## monoclinic ZrHf2O [Cc, #9]
r2SCAN meta-GGA results
E_f: -1.48 eV per atom

## hexagonal In9Ir2Sr [P6/mmm, #191]
DFT (PBEsol) results
E_f: -0.25 eV per atom

## Ba3SiN3 [R-3]
DFT (PBEsol) results
remark: doubtful: two programs disagree under PBEsol
E_f: -0.78 eV per atom

## orthorhombic Sn4Mn4YGd2 [Immm, #71]
PET-OMat-S (machine-learned potential) results
remark: not the ground state
E_f: -0.30 eV per atom

## hexagonal FeTiGe [P63/mmc, #194]
PET-OMat-S (machine-learned potential) results
E_f: -0.40 eV per atom

## monoclinic GaCuMgTe3 [Cm, #8]
DFT (PBEsol) results
E_f: -0.40 eV per atom

## rutile TiO2
DFT (PBEsol) results
E_f: -3.14 eV per atom
lab value: formation enthalpy -943.9 kJ/mol (298 K, CODATA review of thermochemical data)

## tetragonal ZrAlAgTe4 [I-4, #82]
BEEF-vdW results
E_f: -0.42 eV per atom

## α-PbO2
DFT-LDA results
remark: doubtful: it includes the strain energy of another functional's geometry
E_f: -1.16 eV per atom
lab value: formation enthalpy -265.77 kJ/mol (α, orthorhombic, 298 K)

## monoclinic ScBr2I [C2/m, #12]
MACE-MPA-0+D3(BJ) (machine-learned potential) results
E_f: -1.89 eV per atom

## monoclinic SnRh4Y2Mg2Si3 [C2/m, #12]
MACE-MPA-0 (machine-learned potential) results
E_f: -0.82 eV per atom

## rhombohedral PbRbCl3 [R-3c, #167]
MACE-MPA-0 (machine-learned potential) results
E_f: -1.62 eV per atom

## trigonal Re2NbS4Se2 [P3m1, #156]
vdW-DF3-opt2 results
remark: doubtful: it includes the strain energy of another functional's geometry
E_f: -0.55 eV per atom

## triclinic In3ZnAsSe4 [P1, #1]
DFT-LDA results
remark: doubtful: it includes the strain energy of another functional's geometry
E_f: -0.45 eV per atom

## monoclinic NiPdTa2Si4 [Pm, #6]
LAK results
remark: doubtful: it includes the strain energy of another functional's geometry
E_f: -0.20 eV per atom

## Ti6In2O [P-3m1], started as P-3m1
MACE-MPA-0 (machine-learned potential) results
E_f: -0.77 eV per atom

## tetragonal RuNb8 [I4/mmm, #139]
PET-OMat-S (machine-learned potential) results
E_f: -0.11 eV per atom

## rhombohedral NbCu3SeTe3 [R3m, #160]
r2SCAN meta-GGA results
E_f: -0.43 eV per atom

## orthorhombic Cu3Fe [Cmcm, #63]
DFT (PBEsol) results
E_f: 0.19 eV per atom

## MgBe3S3Se [Pmm2]
DFT (PBEsol) results
E_f: -1.05 eV per atom

## Cd3MgS2Te2 [R3m]
AM05 results
remark: doubtful: it includes the strain energy of another functional's geometry
E_f: -0.57 eV per atom

## HgCdSeTe [P3m1]
PET-MAD-S 1.6 (machine-learned potential) results
E_f: -0.43 eV per atom

## MgIn2ZnSn2 [Ibam]
SOGGA11 results
remark: doubtful: it includes the strain energy of another functional's geometry
E_f: -0.10 eV per atom

## tetragonal Ga3Pd4MgCa2 [P-4m2, #115]
rMS-RPBEl results
remark: doubtful: it includes the strain energy of another functional's geometry
E_f: -0.73 eV per atom